Calculated properties

Task: estimate the LAK result for ordered Ga₀.₅Al₀.₅P (space group R3m, No. 160) (remark: doubtful: it includes the strain energy of another functional's geometry).
Answer: formation energy -0.7 eV/atom

Task: estimate the GFN1-xTB (tight binding) result for GaAl₂P₂As (space group Cm, No. 8).
Answer: atomic volume 22 Å³/atom

Q: What does PET-OMAD-S (machine-learned potential) give for SnGe3S6Se2 (space group R-3m)?
A: The C44 is 27.06 GPa, the maximum phonon frequency at Γ (simulation cell) is 330.7 cm⁻¹, the enthalpy of mixing ΔH_mix from the R3̄m end members Sn₂S₃Se and Ge₂S₃Se is 7.575 meV atom⁻¹, the polycrystalline Poisson's ratio ν (Hill average) is 0.233, the longitudinal wave velocity of the polycrystalline aggregate is 4.420 km s⁻¹ and the isotropic aggregate VS is 2.607 km s⁻¹.

Task: estimate the DFT-r2SCAN result for CoRu₃ (space group Pm3̄m, No. 221) (remark: doubtful: it includes the strain energy of another functional's geometry).
Answer: formation energy 0.2 eV/atom

Q: What does AM05 give for the (10-10) surface of TaN (space group P-62m) (16.4 Å film)?
A: The WF is 3.9 eV.
Experiment gives TaN (phase not stated) a work function of 4.3 eV (film, approximate, gate metal).

Q: What does DFT-PBEsol give for a (110) slab of NdB₆ (space group Pm3̄m, No. 221) (film 8.7 angstroms in thickness)?
A: The surface energy σ is 3.1 J/m2.

Q: What does vdW-DF-C09 give for a (112̄0) slab of ordered PbS₀.₂Se₀.₄Te₀.₄ (space group R3m, No. 160) (film 8.8 angstroms in thickness)?
A: The VBM depth below vacuum is 4.8 eV.

Q: What does DFT-r2SCAN give for a neutral missing In atom (site 2 of 5) in ordered InP₀.₂As₀.₈ (space group Cm, No. 8) (periodic cell with 30 atoms) (remark: doubtful: the moment doesn't fit the electron count, so bands are partly filled on this k-mesh)?
A: The total spin magnetic moment of the cell is 1.222 μB and the largest atomic spin magnetic moment is 0.175 μB.

Q: What does PBE+D3(BJ) give for a (11-20) film of AlBN2 (about 9 Å thick ({110} on the underlying cubic axes))?
A: The CBM depth below vacuum is 2.6 eV.

Task: estimate the DFT-PBE result for a 2D sheet of PtPdS₄ (space group P2/m, No. 10) (1L) (remark: doubtful: it includes the strain energy of another functional's geometry).
Answer: formation energy -0.3 eV/atom

Task: estimate the EAM (force field) result for FeCoNi (space group P3m1, No. 156).
Answer: Hill shear modulus 55.35 GPa, Hill-averaged Young's modulus 148.4 GPa, C11 273.4 GPa, C12 114.4 GPa, C13 82.15 GPa and C33 297.4 GPa
In experiments on FeCoNi (alloy, Fm-3m), the shear modulus is 65 GPa (isotropic average from single-crystal sound velocities) and the Young's modulus is 174 GPa (isotropic average from single-crystal sound velocities).

Task: estimate the DFT-PBE result for a (001) slab of HfSiO₄ (space group P2₁/c, No. 14) (film 7.5 angstroms in thickness) (remark: doubtful).
Answer: calculated bandgap energy 3.2 eV
Measurements on bulk HfSiO4 (amorphous) find a band gap of 6.0 eV.

Q: What does DFT-PBEsol give for a (101̄1) slab of Y₂TeO₆ (space group R3̄, No. 148) (film 14.7 angstroms in thickness)?
A: The surface energy σ is 0.8 J/m2.

Q: What does DFT-PBEsol give for Nb replacing Hf in ordered Hf₀.₂₅Zr₀.₇₅N (space group Pm3̄m, No. 221) (1 of 4 replaced)?
A: The near-Fermi-level density of states (DOS, window half-width ≈ 0.4 eV) is 0.298 states/eV per atom.

Task: estimate the DFT-PBEsol result for Al replacing Cu in BaCu₂As₂ (space group I4/mmm, No. 139) (1 of 10 replaced).
Answer: near-Fermi-level density of states (DOS, window half-width ≈ 0.4 eV) 0.428 states/eV per atom

Q: What does DFT-PBE give for a (100) slab of Pb₂CdAs₂ (space group Cmc2₁, No. 36) (film 9.0 angstroms in thickness)?
A: The average nearest-neighbor distance ⟨dNN⟩ is 2.805 Å, the height difference between the highest and lowest nuclei in the film is 6.718 Å and the separation of the closest pair of atoms is 2.660 Å.

Q: What does MACE-MPA-0 (machine-learned potential) give for a (100) slab of ε-Ag₃Sn (film 9.8 angstroms in thickness)?
A: The surface energy σ is 0.6 J/m2.

Task: estimate the MACE-MPA-0 (machine-learned potential) result for As replacing Te (next to 3 W) in WTiTe₄ (space group P6̄m2, No. 187) (1 of 16 replaced) (remark: doubtful: it includes the strain energy of another functional's geometry).
Answer: substitution energy 0.4 eV

Q: What does PBEsol+D3(BJ) give for In2GaAlO6 (space group R3) (remark: doubtful: it includes the strain energy of another functional's geometry)?
A: The enthalpy of mixing ΔH_mix from the R3 end members In₃AlO₆ and Ga₃AlO₆ is 2.163 meV atom⁻¹.

Task: estimate the PET-OMat-S (machine-learned potential) result for a neutral C vacancy in InAlCTe (space group R3m) (28-atom cell, from the pure elements).
Answer: E_f -0.5 eV

Q: What does MACE-MPA-0 (machine-learned potential) give for a (100) slab of Na₃BiO₄ (space group I4̄2m, No. 121) (film 5.2 angstroms in thickness)?
A: The surface energy σ is 0.6 J/m2.

Task: estimate the DFT (LDA) result for a 2D sheet of ordered W₀.₅Mo₀.₅S₂ (space group Cm, No. 8) (layer count 2) (remark: doubtful).
Answer: CBM depth below vacuum 4.4 eV

Q: What does PBE+D3(BJ) give for 1T-PtSe₂ (with +1.6% equibiaxial strain applied parallel to (0001))?
A: The unit-cell parameter a is 3.832 Å and the c is 4.715 Å.
Measurements on unstrained PtSe2 (trigonal, C6, P-3m1) find a = 3.724, c = 5.062 Å.

Q: What does DFT-PBEsol give for a (100) slab of gamma-Nb₄N₃ (film 10.9 angstroms in thickness)?
A: The surface energy σ is 1.9 J/m2.